Calculated properties

When a zinc substitutional on aluminum in delafossite AlCuO2 (space group R-3m, no. 166) (1 in 7) is calculated with r²SCAN, the unit cell dimension a is 2.878 Å, the c is 16.89 Å, the average distance from the dopant site to its 6 nearest neighbors is 2.059 Å and the relative variation of the volume per atom is 2.032 %.
We ran r2SCAN+D3(BJ) on Mo4Se5Te3 (space group P1, no. 1) and found that its unit cell dimension a is 3.387 Å, its cell parameter along the b axis is 5.863 Å and its c is 13.87 Å.
We ran r²SCAN on Ir2FeMg (space group Fm-3m, no. 225) and found that its unit cell dimension a is 6.065 Å.
When NbTa5Hf2C6 (space group R3m, no. 160) (middle pair) is calculated with r²SCAN, the unit cell dimension a is 6.325 Å, the c is 30.80 Å and the minimum distance between the two niobium atoms is 4.409 Å.
When Zn2HgBeS4 (space group R3m, no. 160) is calculated with r²SCAN, the unit cell dimension a is 3.786 Å and the c is 38.05 Å.
We ran PBEsol on a platinum substitutional on cobalt (site 2 of 6) in PdCo6 (space group P-3m1, no. 164) (2.08% Pt) and found that its unit cell dimension a is 2.528 Å, its c is 28.35 Å, its average distance from the dopant site to its 12 nearest neighbors is 2.566 Å and its relative variation of the volume per atom is 0.848 %.
When a nickel substitutional on copper in BiCu4Ag (space group F-43m, no. 216) (1 in 16) is calculated with r²SCAN, the unit cell dimension a is 7.107 Å, the average distance from the dopant site to its 6 nearest neighbors is 2.526 Å and the relative variation of the volume per atom is -0.519 %.
When a nickel substitutional on ruthenium (site 3 of 7) in Ir5Ru7 (space group P3m1, no. 156) (4.76% Ni) is calculated with r²SCAN, the unit cell dimension a is 2.713 Å, the c is 25.86 Å, the average distance from the dopant site to its 12 nearest neighbors is 2.667 Å and the relative variation of the volume per atom is -0.478 %.
We ran r²SCAN on a vanadium substitutional on molybdenum in Al4MoTi (space group I-4m2, no. 119) (1 in 4) and found that its unit cell dimension a is 3.899 Å, its c is 24.03 Å, its average distance from the dopant site to its 12 nearest neighbors is 2.775 Å and its relative variation of the volume per atom is -0.366 %.
We ran r²SCAN on zinc-blende HgTe and found that its unit cell dimension a is 6.576 Å. In experiments on it, a = 6.46 Å.
When W substituting for Ti (site 1 of 3) in Ti5C3Si2 (space group R-3m) (1 in 20) is calculated with r²SCAN, the unit cell dimension a is 3.060 Å, the c is 45.71 Å, the average distance from the dopant site to its 6 nearest neighbors is 2.177 Å and the relative variation of the volume per atom is -0.265 %.
When a carbon substitutional on nitrogen (site 4 of 4) in Al3InN4 (space group Pm, no. 6) (6.25% C) is calculated with r²SCAN, the unit cell dimension a is 5.225 Å, the cell parameter along the b axis is 3.174 Å, the c is 5.631 Å, the average distance from the dopant site to its 4 nearest neighbors is 2.025 Å and the relative variation of the volume per atom is 0.746 %.